Compound  Space group  System  Functional  Remark  Result  expt.
CNNb2Ta2  P3m1, no. 156  -  vdW-DF3-opt1  -  ΔE_f -0.8 eV/atom  -
Al4Ca2CuPd  Amm2, no. 38  -  PBEsol  -  Debye temperature from elastic constants 403.9 K  -
AgScYZn  P4mm, no. 99  -  PBEsol  without LO-TO splitting  top zone-centre optical mode 196 1/cm  -
ScAlN2  Pmmn  -  r2SCAN  -  ΔE_f -1.7 eV/atom  -
Hf2PdPt3  P4mm, no. 99  -  WC  -  density of states within about 0.2 eV of the Fermi energy 0.571 states/eV per atom  -
AgMg2Sb  Fm-3m, no. 225  -  PBEsol  -  shear modulus (VRH average) 21.78 GPa; aggregate Young's modulus Y (VRH) 58.00 GPa; c11 91.57 GPa; c12 40.37 GPa; c44 19.54 GPa; ν (Hill average) 0.332  -
AgTiZr  I4mm, no. 107  -  HSE06  -  density of states within about 0.2 eV of the Fermi energy 0.375 states/eV per atom; Fermi velocity averaged over the Fermi surface 4.815 10⁵ m/s  -
MgS2Se2Zn3  R3m, no. 160  -  LDA  -  volume 21 A^3/atom  -
Br4LiMn  I-4, no. 82  -  r2SCAN  -  magnetization M 0.0 μ_B/atom  -
Hf3STe5  P3m1, no. 156  -  rVV10  -  incompressibility 30 GPa  -
MgPd3Cu2  P-3m1  -  PBEsol  -  density of states within about 0.2 eV of the Fermi energy 0.222 states/eV per atom; shear modulus (VRH average) 55.34 GPa; aggregate Young's modulus Y (VRH) 148.3 GPa; c11 264.3 GPa; c12 115.8 GPa; c13 87.03 GPa  -
SeTeZn2  P3m1, no. 156  -  Stillinger-Weber (force field)  -  volume 26 A^3/atom  -
S3TeZr2  P3m1, no. 156  -  r²SCAN+rVV10  without LO-TO splitting  top zone-centre optical mode 329 1/cm  -
CoSi6Sr  P4/mmm, no. 123  -  r2SCAN  -  ρ_ph(300 K) in the ab plane 20.85 μΩ cm; phonon contribution to the c-axis resistivity at 300 K 113.5 μΩ cm; electron-phonon coupling strength λ 0.579; electron mean free path λ (300 K) 7.797 nm  -
C2VW  P31m, no. 157  fixed WTiC2 cell  r2SCAN  -  average nearest-neighbor distance 2.059 Å; average first-shell bond length around the V site 2.120 Å  -
AgHfO5P  C2/c, no. 15  -  r²SCAN+D3(BJ)  doubtful: it includes the strain energy of another functional's geometry  ΔE_f -2.6 eV/atom  -
CPb4Si3  P3m1, no. 156  -  HSE06  -  lowest ω_opt(Γ) (< 0 if imaginary) 30.88 1/cm  -
Ba2Cu2In  Immm, no. 71  fixed Ba2Ag2In cell  LDA  -  density of states within about 0.2 eV of the Fermi energy 0.734 states/eV per atom  -
Cd5S3Se2TeZn  Cm, no. 8  -  PET-OMat-S (machine-learned potential)  -  ΔE_f -0.6 eV/atom  -
InLuO8W2  P-3m1, no. 164  -  PBEsol  -  Debye temperature from elastic constants 194.7 K  -
Pd2V  Immm, no. 71  -  MEAM (force field)  -  volume 14 A^3/atom  volume = 14.18 Å³/atom (diffraction)
HgPb4Se4Te  I4/m, no. 87  -  GFN1-xTB (tight binding)  -  lowest ω_opt(Γ) (< 0 if imaginary) 18.68 1/cm  -
O1-NiO2  P-3m1, no. 164  -  LDA  doubtful: it relaxed to a cell whose proportions differ from the given one's by over 8%  lowest ω_opt(Γ) (< 0 if imaginary) 513.6 1/cm  -
Ge4Sn  R3m, no. 160  under 3 GPa  HSE06  -  density of states within about 0.2 eV of the Fermi energy 0.019 states/eV per atom  -
SrAuSb  Amm2  -  AM05  -  volume 28 A^3/atom  SrAuSb (P63/mmc): volume = 27.40 Å³/atom (diffraction)
AuO4P  C2/c, no. 15  -  r2SCAN  -  calculated bandgap 2.2 eV  -
Ge3O8Si  C2/m, no. 12  -  PET-OMat-S (machine-learned potential)  -  isotropic average of the lattice thermal conductivity tensor at 300 K 25.46 W m-1 K-1; lattice thermal conductivity (κ_xx + κ_yy + κ_zz)/3 at 300 K with one isotope per element 26.44 W m-1 K-1  -
Ti4TaV3Mn2  Amm2  +3% uniaxial strain along [100], other dimensions held  PBEsol  -  density of states within about 0.2 eV of the Fermi energy 1.487 states/eV per atom  -
L12 Pt3Zr  -  -1.5% (001) biaxial strain  LDA  without LO-TO splitting  top zone-centre optical mode 202 1/cm  -
Al5P4Sb  I-4, no. 82  -  r2SCAN  -  lowest ω_opt(Γ) (< 0 if imaginary) 123.8 1/cm; isotropic average of the lattice thermal conductivity tensor at 300 K 30.89 W m-1 K-1; lattice thermal conductivity κ_⊥ (normal to c) at 300 K 31.42 W m-1 K-1; c-axis lattice thermal conductivity at 300 K 29.83 W m-1 K-1; lattice thermal conductivity (κ_xx + κ_yy + κ_zz)/3 at 300 K with one isotope per element 31.23 W m-1 K-1  -
Ba2BrIO  C2/m, no. 12  fixed Sr2OBrI cell  r²SCAN+D4  -  calculated direct gap E_g,dir 3.440 eV  -
La2SiZn  Fm-3m, no. 225  -  optB88-vdW  -  lowest ω_opt(Γ) (< 0 if imaginary) 107.8 1/cm  -